First-principles data

DFT-PBEsol gives Fe2MoCrAs4 in Pm, monoclinic a ΔHf of -0.23 eV per atom.
rSCAN predicts that Hg5SeTe4 in I-4m2 (+5.4% shear strain between [001] and [110]) has a computed band gap Eg of 0.00 eV.
SOGGA gives CaS2C2O6F6 in R-3, rhombohedral (remark: doubtful) an orientationally averaged effective hole mass (harmonic average) of 5.261 mₑ.
DFT-PBEsol gives Ni3Co3FeMn in Cccm, orthorhombic a DOS within ~0.4 eV of EF of 1.249 states/eV per atom, a spin polarisation in the vicinity of the Fermi level of -4.06 %, a shear modulus (VRH average) of 106.3 GPa, an E_VRH of 268.6 GPa, an ω_max(Γ) of the simulation cell of 319.2 1/cm and a largest local spin magnetic moment μ_spin of 2.640 μ_B.
DFT-HSE06 predicts that NbZrSe2Te2 in P3m1, trigonal (remark: doubtful: it includes the strain energy of another functional's geometry) has a ΔHf of -0.97 eV per atom.
DFT-PBEsol gives Ba5As3 in P63/mcm (+1.5% biaxial strain in the (0001) plane) a computed band gap Eg of 0.00 eV.
DFT-PBEsol gives corundum-type indium oxide in R-3c, rhombohedral (remark: doubtful) an orientationally averaged effective hole mass (harmonic average) of 1.623 mₑ.
DFT-r2SCAN predicts that AlNbTi2 in P4/mmm, tetragonal (using the Ti2MoAl cell parameters) has a DOS within ~0.2 eV of EF of 0.954 states/eV per atom, an average Fermi velocity of 3.689 10⁵ m/s, a shear modulus (VRH average) of 60.18 GPa, an E_VRH of 159.6 GPa, a C11 of 200.0 GPa and a C12 of 150.5 GPa.
AM05 gives P3Cl14Br in I4/m, tetragonal (-3% [110] uniaxial strain) a computed Eg^dir of 2.079 eV.
DSH gives C22H12N2O2S in P-1, triclinic a computed band gap Eg of 2.58 eV.
HSEsol predicts that Au2GaGe2 in Cmc21 (on the lattice of Au2GaSn2) has a computed band gap Eg of 0.00 eV.
DFT-PBEsol predicts that Ca4SrBaP2As2 in I4mm, tetragonal has a computed band gap Eg of 1.60 eV.
DFT-r2SCAN gives MoNb3As6 in Cm, monoclinic (at p = 6 GPa) a V/N of 17.8 A^3/atom.
optB88-vdW gives Zn3Au5 in P4/mmm, tetragonal a DOS within ~0.2 eV of EF of 0.241 states/eV per atom.
PET-OMat-S (machine-learned potential) gives Ni2Mn in C2/m, monoclinic a bulk modulus of 138 GPa.
MACE-MPA-0 (machine-learned potential) predicts that Ba4MgO5 in I4/m has a lowest zone-center optical phonon frequency (negative if imaginary) of -234.3 1/cm.
DFT-r2SCAN gives Hg3Pt3La2 in Amm2, orthorhombic a V/N of 23.1 A^3/atom.
r²SCAN+rVV10 predicts that C10H4O2S4 in P-1, triclinic has an electron effective mass of 2.44 mₑ.
DFT-r2SCAN gives Hg2Zn3STe4 in R3m, rhombohedral a V/N of 29.4 A^3/atom.
DFT-r2SCAN gives NiNbTa2Zr2 in C2/m, monoclinic a reflectance R at λ = 589 nm of 62.59 %, a refractive index at 589 nm of 2.918, an extinction coefficient at 589 nm of 3.981, a refractive index at 193 nm of 1.422 and an extinction coefficient at 193 nm of 2.470.
vdW-DF3-opt2 predicts that C6H14AgN4O12 in P-1 (+2% biaxial strain in the (001) plane) (remark: doubtful: the average over energy may be far from the value at the Fermi level itself, and can even change the other way) has a DOS within ~0.4 eV of EF of 0.096 states/eV per atom.
DFT-r2SCAN gives strontium hafnate in Cmcm, orthorhombic (-1% [100] uniaxial strain) an electron effective mass of 0.55 mₑ.
DFT-r2SCAN gives ZrTiVN3 in P3m1 a lattice parameter a of 3.068 angstrom, a unit-cell edge length c of 7.419 angstrom, a D_calc of 6.371 g/cm^3, a mean nearest-neighbour (NN) spacing of 2.136 angstrom, a d_min(Zr–first shell) of 2.229 angstrom and a first-shell Zr bond distance (max.) of 2.252 angstrom.
DFT-r2SCAN gives manganese monogermanide in P213, cubic (moments aligned ↑↑↓↓) a net magnetic moment μ of 0.00 μB per atom. In the lab, MnGe (cubic B20 (FeSi type), P213) shows a saturation moment per atom of 1 μB (ceramic, high-field magnetisation).